Simulation summary

r2SCAN+D3(BJ) gives BiGa$_{6}$P$_{2}$Sb$_{3}$ (P3m1) a theoretical E$_{gap}$ of 0.00 eV.
DFT-HSE06 gives C$_{2}$N$_{5}$Nb$_{6}$Zr (Imm2) a theoretical E$_{gap}$ of 0.00 eV.
DFT-HSE06 gives O$_{4}$SnTi (I-4m2) a theoretical E$_{gap}$ of 4.00 eV.
r2SCAN+D3(BJ) gives CdGeNSr$_{2}$ (P2$_{1}$/m) (-3% biaxial strain in the (001) plane, other dimensions held) a theoretical E$_{gap}$ of 0.00 eV.
DFT-r2SCAN gives ScNbO$_{4}$ (scandium niobate) (Cmmm) (-0.8% uniaxial strain along [100]) a theoretical E$_{gap}$ of 2.41 eV. Experimentally, ScNbO4 (P2/c) has an optical gap of 4.8 eV (from a fit with excitons, not a Tauc plot, at room temperature, by diffuse reflectance, on a powder).
DD-RSH-CAM predicts that SnBr$_{2}$ (tin(II) bromide) (P-3m1) has a theoretical E$_{gap}$ of 3.07 eV. In experiments on SnBr2 (Pnma), the band gap is 3.4 eV (powder, 300 K, diffuse reflectance).
rSCAN gives C2N2Te3 (Pnma) (at 0.5 GPa) a theoretical E$_{gap}$ of 1.63 eV.
DFT-HSE06 gives alpha-La$_{2}$O$_{6}$W (-2.25% biaxial strain in the (001) plane, other dimensions held) a theoretical E$_{gap}$ of 4.41 eV.
r2SCAN+D3(BJ) predicts that Sb$_{4}$Te$_{3}$ (R-3m) has a theoretical E$_{gap}$ of 0.00 eV.
HSE12s predicts that Ir$_{2}$MgSn$_{2}$ (P4/nmm) has a theoretical E$_{gap}$ of 0.00 eV.
DFT-HSE06 gives BeCd$_{6}$S$_{3}$Te$_{4}$ (R3m) a theoretical E$_{gap}$ of 0.97 eV.
vdW-DF-cx predicts that Ag$_{4}$Cu$_{3}$Ir (C2/m) has a theoretical E$_{gap}$ of 0.00 eV.
GW (G0W0 from HSE06) gives C2H4N4 (P21/c) (at 1 GPa) a theoretical E$_{gap}$ of 8.04 eV.
PBE0 gives Hg$_{4}$MgS$_{4}$Se (Imm2) a theoretical E$_{gap}$ of 1.40 eV.
DFT-PBEsol gives KNaPuCl6 (Cm) (+3% biaxial strain in the (001) plane) a theoretical E$_{gap}$ of 0.40 eV.
HSE06+D3(BJ) gives C$_{18}$H$_{16}$O$_{2}$ (P2$_{1}$/c) a theoretical E$_{gap}$ of 3.57 eV.
HSE12s+SOC predicts that fergusonite lutetium niobate (C2/c) (+2% uniaxial strain along [010]) has a theoretical E$_{gap}$ of 5.61 eV.
MS0 gives Bi$_{3}$Ga$_{4}$Sb (R3m) a theoretical E$_{gap}$ of 0.00 eV.
DFT-r2SCAN predicts that Hf$_{7}$Rh$_{6}$ (R-3m) (on the lattice of Ta7Rh6) has a theoretical E$_{gap}$ of 0.00 eV.
non-SCC DFTB+LJ (tight binding) gives MoS$_{2}$ (molybdenum disulfide) (P-6m2) a theoretical E$_{gap}$ of 1.95 eV.
GW (G0W0 from PBEsol) gives B8 barium oxide a theoretical E$_{gap}$ of 3.71 eV. When BaO (Fm-3m) is measured, the band gap is 4.2 eV (single crystal).
DFT-r2SCAN gives CdLa$_{2}$MnO$_{6}$ (R3) (R3 order with 71% unlike pairs) a theoretical E$_{gap}$ of 2.79 eV.
DFT (LDA) gives Hg$_{2}$MgTe$_{4}$Zn (I-42m) a theoretical E$_{gap}$ of 0.32 eV.
rev-vdW-DF2 gives As$_{2}$B$_{7}$InP$_{6}$ (P3m1) a theoretical E$_{gap}$ of 0.00 eV.